wurtz-kesterite Ag2ZnSiS4 by GGA-PBEsol => a-axis lattice constant 6.369 Å, lattice parameter b 6.519 Å, c-axis length 10.03 Å, ρ_calc 4.497 g/cc, average nearest-neighbor distance ⟨d_NN⟩ 2.247 Å, conventional unit cell angle β 129.1 degrees; vs lab value: density = 4.366 g/cm³ (monoclinic, calculated from X-ray cell)
Ca5B3O9F in Cm, -1.5% uniaxial strain along [010] by r²SCAN => a-axis lattice constant 8.159 Å, lattice parameter b 15.80 Å, c-axis length 3.548 Å, ρ_calc 2.927 g/cc, average nearest-neighbor distance ⟨d_NN⟩ 1.686 Å, minimum first-shell distance around F 2.357 Å; vs lab value: Ca5B3O9F (Cm): a = 8.129, b = 16.051, c = 3.539 Å (diffraction structure determination, on the paper's own axes)
CdZn3Se3Te in Pmm2, -1.2% uniaxial strain along [010] by HSE => a-axis lattice constant 4.183 Å, lattice parameter b 4.134 Å, c-axis length 11.96 Å, ρ_calc 5.404 g/cc, average nearest-neighbor distance ⟨d_NN⟩ 2.526 Å, minimum first-shell distance around Cd 2.643 Å
TaRhNi2 in P4/mmm by r²SCAN => a-axis lattice constant 3.697 Å, c-axis length 3.778 Å, ρ_calc 12.90 g/cc, average nearest-neighbor distance ⟨d_NN⟩ 2.614 Å
Ag2SnSe2Te in Cmc21 by r²SCAN => a-axis lattice constant 12.89 Å, lattice parameter b 7.613 Å, c-axis length 7.279 Å, ρ_calc 5.765 g/cc, average nearest-neighbor distance ⟨d_NN⟩ 2.613 Å
MoZr2N in C2/m by r²SCAN => a-axis lattice constant 5.191 Å, lattice parameter b 10.07 Å, c-axis length 3.342 Å, ρ_calc 7.250 g/cc, average nearest-neighbor distance ⟨d_NN⟩ 2.137 Å, average nearest-neighbor distance around Mo (CN = 2) 1.990 Å
alpha-rhombohedral B, -1.2% biaxial strain in the (0001) plane by r²SCAN => a-axis lattice constant 4.840 Å, c-axis length 12.53 Å, ρ_calc 2.542 g/cc, average nearest-neighbor distance ⟨d_NN⟩ 1.712 Å, minimum first-shell distance around B 1.663 Å, maximum distance from B to its first-shell neighbors 1.977 Å; vs lab value: unstrained B (α, R-3m): density = 2.46 g/cm³ (298 K); unstrained B (α-rhombohedral, R-3m): a = 4.91, c = 12.57 Å
Pb3SnS4 in C2/m by r²SCAN => a-axis lattice constant 13.92 Å, lattice parameter b 4.197 Å, c-axis length 7.270 Å, ρ_calc 6.897 g/cc, average nearest-neighbor distance ⟨d_NN⟩ 2.941 Å, conventional unit cell angle β 100.0 degrees
ScInGaN3 in P3m1, at 3 GPa by r²SCAN => a-axis lattice constant 3.163 Å, c-axis length 7.643 Å, ρ_calc 6.809 g/cc, average nearest-neighbor distance ⟨d_NN⟩ 2.205 Å, minimum first-shell distance around Ga 2.163 Å, maximum distance from Ga to its first-shell neighbors 2.170 Å
Cs2K2BeAs2 in R-3m by HSE => a-axis lattice constant 5.836 Å, c-axis length 28.13 Å, ρ_calc 3.019 g/cc, average nearest-neighbor distance ⟨d_NN⟩ 2.941 Å, average nearest-neighbor distance around Cs (CN = 10) 3.958 Å
Na2TaBiO6 in R3, -1.6% biaxial strain in the (0001) plane by r²SCAN => a-axis lattice constant 5.482 Å, c-axis length 14.03 Å, ρ_calc 7.255 g/cc, average nearest-neighbor distance ⟨d_NN⟩ 2.043 Å, minimum first-shell distance around Bi 2.058 Å, maximum distance from Bi to its first-shell neighbors 2.104 Å
BaRuIrGe2 in I-4m2 by r²SCAN => a-axis lattice constant 4.295 Å, c-axis length 11.41 Å, ρ_calc 9.090 g/cc, average nearest-neighbor distance ⟨d_NN⟩ 2.646 Å
BaSr4Mg in P4/mmm by r²SCAN => a-axis lattice constant 4.352 Å, c-axis length 16.41 Å, ρ_calc 2.735 g/cc, average nearest-neighbor distance ⟨d_NN⟩ 3.983 Å, average nearest-neighbor distance around Sr (CN = 13) 4.252 Å
HfZrMoRh in P4mm, at 9 GPa by r²SCAN => a-axis lattice constant 3.239 Å, c-axis length 6.489 Å, ρ_calc 11.43 g/cc, average nearest-neighbor distance ⟨d_NN⟩ 2.800 Å, minimum first-shell distance around Zr 2.806 Å, maximum distance from Zr to its first-shell neighbors 2.821 Å
MgCd3SeSTe2 in Pm by r²SCAN => a-axis lattice constant 7.616 Å, lattice parameter b 4.433 Å, c-axis length 7.623 Å, ρ_calc 4.966 g/cc, average nearest-neighbor distance ⟨d_NN⟩ 2.630 Å, conventional unit cell angle β 109.0 degrees
Ba4Tl3InSb4 in Cm by r²SCAN => a-axis lattice constant 24.11 Å, lattice parameter b 4.879 Å, c-axis length 8.445 Å, ρ_calc 6.298 g/cc, average nearest-neighbor distance ⟨d_NN⟩ 3.214 Å, conventional unit cell angle β 110.5 degrees